K2NaInAs2 (Ibam): calculated and measured properties

Volume. Calculations give 28.62 Å³/atom with HSEsol, 30.3 Å³/atom with DFT-PBE, 28.7 Å³/atom with r²SCAN+rVV10, 29.06 Å³/atom with DFT-PBEsol, 28.28 Å³/atom with PET-MAD-S 1.6+D3(BJ) (machine-learned potential), 28.44 Å³/atom with r²SCAN+D3(BJ) and 29.55 Å³/atom with DFT-HSE06. Experiment gives 29.26 Å³/atom (diffraction).